Calculated properties

- hexagonal Mo2O3 [P6322, hexagonal], temperature: 300: Boltzmann equation in the hybrid HSE06 (remark: relaxed again to an a axis 7% shorter than its try's) mean width of the phonons, as a share of their frequency, in HSE06 at 300 K 1.0 %, share of the lattice thermal conductivity that is tunnelling between modes at 300 K by the Boltzmann equation in HSE06 2.26 %
- chalcopyrite GaAlP2: r2SCAN bulk modulus 89 GPa
- triclinic NaZn2(HPO4)(PO4) [P-1, triclinic]: r2SCAN+rVV10 bulk modulus 49 GPa
- CaMnNCl [Pmmn]: r2SCAN shear modulus 32 GPa, Young's modulus 76 GPa
- trigonal GeSbTe [P-3m1, trigonal]: r2SCAN+rVV10 formation energy -0.04 eV per atom
- rhombohedral Zr [R-3m, rhombohedral], spin-orbit: if heavy: anisotropic Eliashberg theory in r2SCAN superconducting temperature by anisotropic Eliashberg theory in r2SCAN, with any correction for spin-orbit coupling 10.2 K
- cubic Cs6O [Fd-3m, cubic], wavelength: 633, thickness: 10: r2SCAN, for the best-conducting or the mean polarisation energy of the lowest plasmon for the best-conducting or the mean polarisation 1.95 eV
- orthorhombic NaPtH3 [Cmcm, orthorhombic]: r2SCAN net magnetic moment 0.00 μB per atom
- orthorhombic Ta3Sn [Cmcm, orthorhombic]: PBEsol volume 18.8 Å³ per atom [measured: Ta3Sn (Pm-3n): volume 18.36 Å³/atom (diffraction)]
- rhombohedral TiGeO3 [R3m, rhombohedral]: TASK calculated excess of the least direct gap over the band gap in TASK 0.20 eV
- trigonal Hg2Cd(AsF6)F [P31c, trigonal]: r2SCAN, static, by perturbation theory powder-averaged static d 4.79 pm/V, largest static d for like polarisations 11.49 pm/V
- orthorhombic Sr2HgAs2 [Cmc21, orthorhombic]: r2SCAN+rVV10 volume 28.4 Å³ per atom